Computed values

formula & space group & system & theory & remark & result & measured \\
\hline
Sn3MgO4 & P4mm, #99 & on the lattice of CdSn3O4 & PBE+D3(BJ) & - & effective mass of electrons 0.43 mₑ & - \\
TiO2 & P3_221, #154 & - & AM05 & doubtful & direction-averaged hole mass mh (harmonic mean) 1.691 mₑ & TiO2 (anatase, I41/amd): hole mass 0.8 m_e (298 K) \\
ScN & P-6m2, #187 & - & PBE & - & energy difference ΔE vs. the rock salt (B1) structure 515.1 meV/atom & - \\
Sn3TiS4Se4 & C2/m, #12 & +2% biaxial strain in the (010) plane & r²SCAN & - & unit-cell edge length a 12.98 angstrom; cell parameter along the b axis 7.399 angstrom; c-axis lattice parameter 7.660 angstrom; calculated density 4.647 g/cm3; mean nearest-neighbour distance 2.570 angstrom; min. S–1NN distance 2.466 angstrom & - \\
CoMn & P-6m2, #187 & +1.5% uniaxial strain along [0001] & PBEsol & - & DOS near EF (about ±0.2 eV) 1.335 states/eV per atom; average band velocity magnitude at EF 3.155 10⁵ m/s; strain energy per atom 3.545 meV/atom; uniaxial normal stress (compression negative) 7.598 GPa & - \\
ordered Cd0.5Hg0.5S & R3m, #160 & +1.2% biaxial strain in the (0001) plane & PBE & - & strain energy per atom 1.939 meV/atom; mean in-plane stress σ∥ (positive = tensile) 1.083 GPa & - \\
ordered Ge0.5Sn0.5O2 & Cmmm, #65 & - & LDA+U & - & cell volume per atom 10.8 A^3/atom & - \\
SnTi2MnO6 & R3, #146 & +1.5% biaxial strain in the (0001) plane, other dimensions held & PBEsol & - & net magnetization 0.50 μB/atom & - \\
Ga2TeSe & P-6m2 & at 4 GPa & PBE0@PBE & doubtful: the step to a band edge, which was taken from another method's bands, may not hold here & calculated direct gap Eg,dir 1.530 eV & GaTe0.5Se0.5 (alloy, monoclinic, C2/m): band gap 1.8 eV (nanostructure, photoluminescence) \\
β-Co & - & - & r²SCAN & - & DOS near EF (about ±0.2 eV) 0.658 states/eV per atom; average band velocity magnitude at EF 5.413 10⁵ m/s; largest local spin magnetic moment μ_spin 1.950 μB & Co (cubic close-packed (fcc), nanocrystalline, Fm-3m): ordered moment 1.8 μB (film, 21.6 nm, for Co, 300 K, SQUID magnetometry) \\
PtSe2 & - & 2D slab & HSE06@PBE & - & valence band maximum below the vacuum level 6.10 eV & - \\
ordered CdS0.5Se0.5 & R-3m, #166 & +0.8% biaxial strain in the (0001) plane & PBE & doubtful: the average over energy may be far from the value at the Fermi level itself, and can even change the other way & DOS near EF (about ±0.2 eV) 0.112 states/eV per atom & - \\